Simulation summary

With DFT (LDA), we obtain for Mg₂SSe (P3m1) a calculated minimum direct band gap of 2.796 eV.
Calculations on a 2D form of WSSe with PBE0@PBE yield a calculated minimum direct band gap of 3.063 eV.
With PBE0@PBE, we obtain for Rb4HCl3 (P4/mmm) (-1% biaxial strain in the (100) plane) a calculated minimum direct band gap of 5.322 eV.
With DFT-PBEsol, we obtain for GaAl2Sb3 (P3m1) (+2.4% uniaxial strain along [0001]) a calculated minimum direct band gap of 0.248 eV.
With HSE06@PBE, we obtain for Ga₂AlP₂As (P3m1) (-2.4% biaxial strain parallel to (0001)) a calculated minimum direct band gap of 2.229 eV.
With DFT-PBE, we obtain for strontium zirconate (Pm-3m) (at the lattice parameters of SrTiO₃) a calculated minimum direct band gap of 3.617 eV.
Calculations on GeSi₂O₆ (C2) (+1% biaxial strain parallel to (001)) with HSEsol yield a calculated minimum direct band gap of 6.559 eV.
Calculations on NaAlTe₂ (I4/mcm) (-1.5% biaxial strain parallel to (001)) with HSE06@PBE yield a calculated minimum direct band gap of 1.892 eV.
Calculations on Sc₃PO₇ (R3m) with r²SCAN+rVV10 yield a calculated minimum direct band gap of 5.589 eV.
Calculations on potassium bromide (Pm-3m) with B3LYP yield a calculated minimum direct band gap of 5.955 eV. As measured, KBr (Fm-3m) has a band gap of 7.4 eV.
Calculations on Cd₂HgSe₃ (I-4m2) with DFT-r2SCAN yield a calculated minimum direct band gap of 0.408 eV.
Calculations on anatase TiO2 (I41/amd) (started as anatase) with DFT-PBEsol yield a calculated minimum direct band gap of 2.414 eV. Experimentally, it has a smallest direct gap of 3.5 eV (anatase).